When Al2 Mn1 Pd1 [P4/mmm, tetragonal] is calculated with r²SCAN, the interband imaginary permittivity ε″ at 0.5 eV is 11, the interband imaginary permittivity ε″ at 0.75 eV is 6.2, the interband imaginary permittivity ε″ at 1 eV is 9.0, the interband imaginary permittivity ε″ at 1.25 eV is 14, the interband imaginary permittivity ε″ at 1.5 eV is 11 and the interband imaginary permittivity ε″ at 2 eV is 8.0.

When C11H20N2O [P21] is calculated with r2SCAN+rVV10 shifted to the HSE06 gap, the refractive index n at 44° from [100] (λ = 589 nm) is 1.60, the index of refraction for b-polarized light (589 nm) is 1.66 and the refractive index at 42° from [001] at a wavelength of 589 nm is 1.66.

We ran r²SCAN on Ag2AuZn [I4/mmm] and found that its DOS at the Fermi level is 0.28 per eV per atom.

We ran r²SCAN on Sc6P5Cl [C2/m] and found that its Sc-3d N(EF) per eV per Sc atom is 0.51, its P-3p N(EF) per eV per P atom is 0.058 and its Cl-3p N(EF) per eV per Cl atom is 0.042.

Experiment gives Fe1 O3 Tb1 (Pnma) a formation enthalpy of -1384 kJ/mol, or -2.869 eV/atom (compiled experimental thermochemistry). When Fe1 O3 Tb1 [Pnma, orthorhombic] is calculated with r2SCAN+U, the E_f is -2.89 eV atom⁻¹.

When CaCo4Sn2Ge4 [I-42m] is calculated with r²SCAN, the mean imaginary part of the interband dielectric function from 800 to 2500 nm is 12.

We ran r²SCAN on Co5 Rb1 S8 [C2/m, monoclinic] and found that its VB1–VB2 splitting is 0.12 eV.

We ran r²SCAN on La1 Mg2 N4 V1 [Pmn2_1, orthorhombic] and found that its density-of-states mass of conduction electrons is 6.0 m_e, its electron effective density of states (Nc) at room temperature is 3.7e+20 cm⁻³, its spacing of the two lowest CBs is 0.00 eV, its valence-band hole effective mass is 1.9 m_e, its valence-band density-of-states effective mass is 3.0 m_e and its effective density of states for holes at room temperature is 1.3e+20 cm⁻³.

When Bi1 Cl8 Cs1 Zn2 [R-3, rhombohedral] is calculated with r2SCAN+rVV10, the Cs 5p PDOS per atom integrated over occupied states is 6.0, the occupied Cs 5p band centre relative to the VBM is -6.01 eV, the Bi 6s PDOS per atom integrated over occupied states is 2.0, the occupied Bi 6s band centre relative to the VBM is -9.21 eV, the Bi 6p PDOS per atom integrated over occupied states is 1.8 and the Zn 3d PDOS per atom integrated over occupied states is 10.

We ran r²SCAN on Au1 Ba1 Ga1 Pt3 [P-6m2, hexagonal] and found that its single-crystal elastic constant C11 is 169 GPa, its single-crystal elastic constant C12 is 86.6 GPa, its single-crystal elastic constant C13 is 112 GPa, its single-crystal elastic constant C33 is 253 GPa and its single-crystal elastic constant C44 is 33.3 GPa.

We ran r2SCAN+rVV10 on SrLa4Y3Te8 [R-3m] and found that its La 5d PDOS per atom integrated over occupied states is 2.3, its La 4f PDOS per atom integrated over occupied states is 0.2, its band center ε_4f − EF of occupied La states is -1.99 eV, its Y 4d PDOS per atom integrated over occupied states is 2.2, its Te 5s PDOS per atom integrated over occupied states is 1.6 and its band center ε_5s − EF of occupied Te states is -12.51 eV.

We ran HSE on H5 K3 Mn1 [I4/mcm, tetragonal] and found that its theoretical min. direct gap is 4.16 eV.